Computed values

Within DFT (LDA), In$_{5}$P$_{2}$As$_{3}$ (Cm) is found to have a formation energy of -0.21 eV/atom. SiGe (I$\bar{4}$m2) was studied in DFT (LDA), where its formation energy equals 0.30 eV/atom. NaAuC$_{2}$N$_{2}$ (R$\bar{3}$) was studied in DFT (LDA) (remark: doubtful: it includes the strain energy of another functional's geometry), where its formation energy equals 0.01 eV/atom. Hf$_{2}$NbO$_{6}$ (P$\bar{3}$m1) was studied in MACE-MPA-0 (machine-learned potential), where its formation energy equals -3.27 eV/atom. Within MS2, La$_{2}$YLuO$_{6}$ (Pm) (remark: doubtful: it includes the strain energy of another functional's geometry) is found to have a formation energy of -3.62 eV/atom. Sn$_{2}$BiNbO$_{6}$ (P4/mmm) was studied in MS2 (remark: doubtful: it includes the strain energy of another functional's geometry), where its formation energy equals -1.35 eV/atom. Na$_{2}$NbSbO$_{6}$ (R$\bar{3}$) (R$\bar{3}$ ordering, 100% unlike pairs) was studied in DFT-PBE, where its formation energy equals -2.06 eV/atom. LuGe2TaO6 (P4/mmm) was studied in DFT-PBEsol, where its formation energy equals -1.90 eV/atom. Li$_{2}$Hf$_{2}$MnF$_{14}$ (C2/m) was studied in PBE+U, where its formation energy equals -3.46 eV/atom. VAsH (Cmmm) was studied in DFT-r2SCAN (remark: not the ground state; doubtful: it includes the strain energy of another functional's geometry), where its formation energy equals -0.19 eV/atom. Ge$_{2}$N$_{2}$O (Imm2) was studied in MACE-MPA-0 (machine-learned potential), where its formation energy equals -0.61 eV/atom. Ga$_{2}$NbSbO$_{8}$ (Cm) was studied in DFT-PBEsol, where its formation energy equals -1.96 eV/atom. As measured, SrHfO3 (Pnma) has a formation enthalpy of -1784 kJ/mol (298 K, Kubaschewski's thermochemical tables). Within DFT (LDA), SrHfO3 (P4/mbm) (remark: doubtful: it includes the strain energy of another functional's geometry) is found to have a formation energy of -3.70 eV/atom. PtNiSi$_{2}$ (Pm) was studied in MACE-MPA-0 (machine-learned potential), where its formation energy equals -0.59 eV/atom. Within MACE-MPA-0 (machine-learned potential), B$_{3}$AlN$_{2}$P$_{2}$ (P3m1) is found to have a formation energy of -0.44 eV/atom. MnFe2 (C2/m) was studied in DFT-PBEsol, where its formation energy equals -0.01 eV/atom.